Calculated properties

MoSe3TeW in P3m1 by DFT (PBEsol) => computed band gap 0.33 eV
hcp Ru in P63/mmc, -2.4% biaxial strain in the (10-10) plane by revPBE => computed band gap 0.00 eV [experiment: unstrained Ru (hexagonal, P63/mmc): band gap = 0 eV (a metal, no gap)]
ScAlO3 (scandium orthoaluminate), 2D form by DFT (PBEsol) => computed band gap 2.20 eV
4H-carborundum, (0001)-plane biaxial strain: -1.6% by PBE0 => computed band gap 3.98 eV [experiment: unstrained SiC (4H, P63mc): band gap = 3.26 eV (indirect)]
CdSSeZn in R3m by HSE06@PBE => computed band gap 1.94 eV [experiment: Cd0.5Zn0.5S0.5Se0.5 (wurtzite, P63mc): band gap = 2.43 eV (film, 300 K, optical transmission)]
ordered NaCl0.8Br0.2 in R-3m by AM05 => computed band gap 4.32 eV
ordered Mg0.5Zn0.5 in P-6m2, (0001)-plane biaxial strain: -0.75% by DFT (PBEsol) => computed band gap 0.00 eV [experiment: unstrained Mg0.5Zn0.5 (oP4 (AuCd type), Pmma): band gap = 0 eV (a metal, no gap)]
Cd3MgS2Se2 in Amm2, (010)-plane biaxial strain: -1.2% by HSE06 hybrid DFT => computed band gap 2.23 eV